DFT results

Task: estimate the PBEsol result for CsYLuF7 in Amm2.
Answer: V/N 17.1 A^3/atom

Q: What does r²SCAN give for CuSi2P3 in Imm2 ((100) plane strained biaxially by -3%)?
A: The V/N is 17.1 A^3/atom.

Task: estimate the PBEsol result for VNb in P4/nmm.
Answer: V/N 15.3 A^3/atom

Task: estimate the r²SCAN result for indium orthoarsenate in Cmcm.
Answer: V/N 13.1 A^3/atom

Q: What does HSE06 give for Nb2W5 in R-3m ((0001) plane strained biaxially by +1%)?
A: The V/N is 16.4 A^3/atom.

Task: estimate the PBEsol result for wurtzite zinc monoselenide in P6_3mc.
Answer: V/N 22.3 A^3/atom
When ZnSe (P63mc) is measured, the volume is 22.39 Å³/atom (diffraction).

Q: What does SevenNet-l3i5 (machine-learned potential) give for KNaLi2Se2 in P4mm?
A: The V/N is 22.8 A^3/atom.

Task: estimate the r²SCAN result for YPtPdIn in F-43m.
Answer: V/N 19.2 A^3/atom

Task: estimate the SevenNet-l3i5 (machine-learned potential) result for YPb in Cmcm.
Answer: V/N 29.8 A^3/atom

Q: What does HSE06 give for lanthanum tungsten nitride in Pmc2_1?
A: The V/N is 12.9 A^3/atom.

Task: estimate the MACE-MPA-0 (machine-learned potential) result for In2BiSbS6 in Pmn2_1.
Answer: V/N 25.6 A^3/atom

Task: estimate the r²SCAN result for YAuSi in P-6m2 (remark: doubtful: it relaxed to a cell whose proportions differ from the given one's by over 8%).
Answer: V/N 20.8 A^3/atom
As measured, YAuSi (P63mc) has a volume of 20.03 Å³/atom (diffraction).

Q: What does r²SCAN give for Ca3LaFe4C4 in I4mm?
A: The V/N is 16.3 A^3/atom.

Q: What does vdW-DF2 give for Al2SnSe in I-42d ((110) plane strained biaxially by +2%)?
A: The V/N is 31.4 A^3/atom.

Task: estimate the B1WC result for ordered Mg0.75Hg0.25Te in P-43m (at p = 4 GPa).
Answer: V/N 30.6 A^3/atom

Task: estimate the r2SCAN+rVV10 result for ordered MoGe0.5Si1.5 in Amm2.
Answer: V/N 13.8 A^3/atom